First-principles data

Calculations on Cu<sub>4</sub>Zn<sub>3</sub> (space group No. 166) with r2SCAN yield a ρ<sub>calc</sub> of 8.64 g/cm³, a formation energy with respect to competing phases of 56 meV per atom, an energy of cohesion of 2.90 eV per atom and an electronic density of states at the Fermi level N(E<sub>F</sub>) of 0.26 per eV per atom.
With r2SCAN+rVV10, we obtain for CsF<sub>3</sub> (space group No. 123) a magnetic moment of 0.00 Bohr magnetons per atom.
Calculations on SrZrO3 (space group Pnma) with the RPA on formation and cohesion (on PBEsol's orbitals) (remark: from hcp Zr) yield an ACFDT-RPA formation energy of -3.53 eV per atom. When SrZrO3 (Pnma) is measured, the formation enthalpy is -1767.3 kJ/mol (298 K).
Calculations on BiB2O3F3 (space group P1) with HSE06 yield an atomic volume of 13.7 Å^3/atom.
With HSE06, we obtain for NaSrAs (space group No. 216) a calculated E<sub>gap</sub> of 1.98 eV.
With r2SCAN+rVV10, we obtain for SiH<sub>3</sub>I (space group No. 36) a ρ<sub>calc</sub> of 2.69 g/cm³, a formation energy with respect to competing phases of 7 meV per atom and an energy of cohesion of 2.77 eV per atom.
Calculations on Sc<sub>2</sub>Pt<sub>5</sub>In<sub>4</sub> (space group No. 156) with r2SCAN yield a ΔH<sub>f</sub> of -0.88 eV per atom.
Calculations on Ra<sub>2</sub>SrTeF<sub>4</sub> (space group No. 123) with r2SCANh yield a magnetic moment of 0.00 Bohr magnetons per atom.
Calculations on a (112)-oriented HfCu<sub>2</sub>Si<sub>2</sub> surface (space group No. 139) with r2SCAN yield an electron work function of 4.68 eV.
With r2SCAN, we obtain for a (111)-oriented cubic Laves phase LuCo<sub>2</sub> surface an electron work function of 2.83 eV.
Calculations on TcAl2 (space group I4/mmm) (compare: structure) with PBEsol against the same structure yield a ΔE (PBEsol) with respect to the trial's reported lower-lying structure of 61 meV per atom.
Calculations on LiCa<sub>3</sub>N<sub>5</sub> (space group No. 160) (nonmagnetic calculation) with PBE yield a calculated E<sub>gap</sub> of 0.00 eV.
Calculations on MnO2 (space group Fd-3m) with r2SCANh yield an atomic volume of 10.7 Å^3/atom. Measurements on MnO2 (P42/mnm) find a volume of 9.24 Å³/atom (diffraction).
Calculations on Cs<sub>2</sub>NaAl<sub>3</sub>F<sub>12</sub> (space group No. 166) with PBE yield a magnetic moment of 0.00 Bohr magnetons per atom.
With r2SCAN+rVV10, we obtain for Hf<sub>3</sub>As<sub>2</sub>S<sub>4</sub> (space group No. 164) a ρ<sub>calc</sub> of 6.62 g/cm³, a formation energy with respect to competing phases of 146 meV per atom, an energy of cohesion of 5.65 eV per atom and an electronic density of states at the Fermi level N(E<sub>F</sub>) of 0.14 per eV per atom.
Calculations on BaBe2V2O8 (space group P-1) with r2SCAN+rVV10 yield an atomic volume of 11.4 Å^3/atom.
Calculations on TbCuAs<sub>2</sub> (space group No. 129) with PBE (remark: 4f moments left out) yield a magnetic moment of 0.00 Bohr magnetons per atom.
Calculations on LaPtSb (space group P63/mmc) with PBE yield an atomic volume of 25.7 Å^3/atom.
Calculations on EuHfO<sub>3</sub> (space group No. 74) with r2SCAN+rVV10 yield an atomic volume of 13.4 Å^3/atom.
Calculations on Cd<sub>3</sub>AsI<sub>3</sub> (space group No. 6) with HSE06 yield a calculated E<sub>gap</sub> of 1.85 eV.
With r2SCAN+rVV10, we obtain for AgCuBr<sub>4</sub> (space group No. 84) a ρ<sub>calc</sub> of 4.34 g/cm³ and an energy of cohesion of 2.44 eV per atom.
Calculations on Li<sub>4</sub>Ca<sub>3</sub>V<sub>2</sub>N<sub>6</sub> (space group No. 12) with r2SCAN yield a ΔH<sub>f</sub> of -1.13 eV per atom.
Calculations on ReOsSi<sub>4</sub> (space group No. 8) with r2SCAN yield an atomic volume of 14.4 Å^3/atom.
With r2SCAN+rVV10, we obtain for GdTh<sub>2</sub>SbAs<sub>2</sub> (space group No. 194) a magnetic moment of 0.00 Bohr magnetons per atom.
With r2SCAN+U, we obtain for CsFeTiO<sub>4</sub> (space group No. 216) an atomic volume of 21.6 Å^3/atom.
Calculations on RbBaMg<sub>3</sub>As<sub>3</sub> (space group No. 129) with HSE06 yield a calculated minimum direct band gap of 1.62 eV.
Calculations on Tm(OH)3 (space group P1) with optB86b-vdW yield a ρ<sub>calc</sub> of 5.62 g/cm³. Experiment gives Tm(OH)3 (P63/m) a density of 6.28 g/cm³.
With r2SCAN, we obtain for HfCo<sub>2</sub>Ni<sub>3</sub> (space group No. 160) a calculated E<sub>gap</sub> of 0.00 eV.
Calculations on GeP (space group No. 107) with r2SCAN+D4 yield an atomic volume of 17.8 Å^3/atom. In experiments on GeP (C2/m), the volume is 20.75 Å³/atom (90 K, diffraction).
Calculations on TlYF<sub>6</sub> (space group No. 38) with HSE06 yield a magnetic moment of 0.00 Bohr magnetons per atom.
Calculations on Y3NiAl3Si2 (space group P-62m) with PBE yield a ρ<sub>calc</sub> of 4.51 g/cm³, a formation energy with respect to competing phases of -17 meV per atom, an energy of cohesion of 4.82 eV per atom and an electronic density of states at the Fermi level N(E<sub>F</sub>) of 0.44 per eV per atom.
With HSE06, we obtain for K<sub>2</sub>Al<sub>2</sub>Si<sub>3</sub>O<sub>10</sub>·2H<sub>2</sub>O (space group No. 43) a calculated E<sub>gap</sub> of 6.69 eV.